CaYScTe2Se2 in P2/m, monoclinic by PET-OMat-S (machine-learned potential) => volume 30.1 Å³ per atom
Ruddlesden-Popper Sr3Mo2O7 in I4/mmm by RPBE => average DOS within approximately ±0.4 eV of the Fermi level 0.387 states/eV per atom
MnP-type NiSi in Pnma, +1.6% biaxial strain in the (001) plane by PBEsol => first-shell Si bond distance (max.) 2.711 Å, strain component in the direction normal to (001) -1.733 %
B32 LiCd by PBEsol => incompressibility 42 GPa
ordered Cd0.5Hg0.5Se0.5Te0.5 in R3m, rhombohedral, +3% biaxial strain in the (0001) plane by PET-MAD-S 1.6 (machine-learned potential) => E_strain 12.48 meV atom⁻¹, ⟨σ∥⟩ (tension positive) 2.080 GPa
Ba2CaHf3O9 in P-3m1 by PBEsol => volume 14.1 Å³ per atom
TaWAl10 in P312, trigonal, -2.4% uniaxial strain along [11-20] by PBE => E_strain 5.654 meV atom⁻¹, tension-positive uniaxial stress -4.725 GPa
InAl5P6 in P3m1, trigonal by GW (G0W0 from PBE) => computed band gap 2.12 eV
SnGeF8, sheet by HSEsol => computed band gap 6.23 eV
ordered Ta0.2Nb0.8N in P-6m2, hexagonal by optB88-vdW => computed band gap 0.00 eV
MgCr2Se4 in Fd-3m by PW91 => largest on-site spin moment 3.051 μ_B
W3Mo4 in R3m, rhombohedral, -0.75% uniaxial strain along [0001] by EAM (force field) => E_strain 0.976 meV atom⁻¹, tension-positive uniaxial stress -2.656 GPa
ordered SrHf0.5Zr0.5O3 in P4/mbm, tetragonal, -2.4% biaxial strain in the (001) plane by PBE => E_strain 15.50 meV atom⁻¹, ⟨σ∥⟩ (tension positive) -7.354 GPa
ordered In0.5Ga0.5P in P3m1, trigonal by PET-MAD-S 1.6 (machine-learned potential) => volume 23.0 Å³ per atom
ordered TaSi0.5Ge0.5 in Pmmm, orthorhombic by r2SCAN => heat of formation -0.13 eV/atom
Pt2NiGe2 in Amm2, orthorhombic by MACE-MPA-0 (machine-learned potential) => heat of formation -0.38 eV/atom
ordered Ga0.75Sc0.125In0.125N in R-3m, rhombohedral by PBE => volume 10.4 Å³ per atom
ScRh6C2Se2 in Pm, monoclinic by PET-OMAD-S (machine-learned potential) => heat of formation -0.17 eV/atom
NiCu in Pm-3m, cubic by PBEsol (remark: doubtful) => average DOS within approximately ±0.2 eV of the Fermi level 1.194 states/eV per atom, spin polarization near the Fermi level -53.67 %
AuCuCd2Pb2 in F222, orthorhombic, +3% uniaxial strain along [001], other dimensions held by PBE (remark: doubtful) => tension-positive uniaxial stress 1.806 GPa
orthorhombic germanium monosulfide in Pnma, orthorhombic, -1% uniaxial strain along [001] by LDA (remark: doubtful: the k-points may have missed a band edge, or a crossing of bands) => hole eff. mass (directional harmonic avg.) 0.363 m0 [measured: unstrained GeS (orthorhombic layered, Pnma): hole mass = 2.44 m_e (along c, 77 K, ARPES)]
Al3P2As in I-4m2, tetragonal by HSE06 => computed minimum direct band gap 2.641 eV
tungsten disulfide in P6_3/mmc, hexagonal by PET-MAD-S 1.6+D3(BJ) (machine-learned potential) => elastic constant C44 18.06 GPa, Poisson's ratio (Voigt–Reuss–Hill average) 0.233
24R-SiC in R3m, +2.4% biaxial strain in the (0001) plane by MEAM (force field) => volume 10.8 Å³ per atom [measured: unstrained SiC (24-layer polytype, R3m): volume = 10.37 Å³/atom (diffraction)]
Mo3Se5S, freestanding sheet, -0.75% biaxial strain in its plane by PW91 => computed minimum direct band gap 1.554 eV
NiVNb2O8 in Cm, monoclinic by PBE+U => a 9.112 Å, unit cell dimension b 6.692 Å, lattice constant c 6.118 Å, conventional unit cell angle β 132.0 degrees
aluminum phosphate in I-4, tetragonal by HSE06@PBE => computed band gap 7.56 eV [measured: AlPO4 (phase not stated): optical gap = 8.1 eV]
PbSiGe2 in P3m1, trigonal by PBE => a 4.203 Å, lattice constant c 7.073 Å, mass density 5.839 g/cm3, mean NN distance 2.521 Å, d_min(Ge–first shell) 2.434 Å, first-shell Ge bond distance (max.) 2.775 Å
Cs2TiF6 in P-3m1, +1.5% biaxial strain in the (0001) plane by PBE0 => computed band gap 7.95 eV
Cd4S2TeSe in P1 by PBEsol => heat of formation -0.52 eV/atom
Mn4Sn2CN in P-3m1, trigonal by PBEsol => mass density 8.258 g/cm3, mean NN distance 2.172 Å, a 3.027 Å, lattice constant c 12.25 Å, mean distance between the manganese site and the 3 closest atoms 1.977 Å
Sr2CaTi2O7 in I4mm, tetragonal by revPBE => effective mass of electrons 0.61 m0